First-principles data

Calculations on Ti$_2$PtPdGa$_2$ (P$\bar{6}$m2, no. 187) (4 GPa) with PBEsol yield a wavenumber of the lowest-lying optical phonon at the Brillouin zone centre (negative if imaginary) of 78.70 cm⁻¹.

With rVV10, we obtain for Sb$_4$Se$_3$ (R$\bar{3}$m, no. 166) a volume per atom of 29.7 Å3/atom.

With r2SCAN, we obtain for NaMgSb (P4/nmm, no. 129) a lattice thermal conductivity at 300 K, averaged over x, y and z of 2.372 W/m-K, a κ$_L$ perpendicular to c at 300 K of 2.848 W/m-K, a κ$_L$ along the c axis at 300 K of 1.420 W/m-K and an average lattice thermal conductivity of the isotopically pure crystal at 300 K of 2.436 W/m-K.

With PBE0, we obtain for NiGa$_2$S$_4$ (C2/m, no. 12) (uniaxially strained by -3% along [010]) a calculated band gap E$_g$ of 2.47 eV. Measurements on unstrained NiGa2S4 (trigonal layered, P-3m1) find an optical gap of 1.5 eV (single crystal, reflectance with Kramers-Kronig analysis).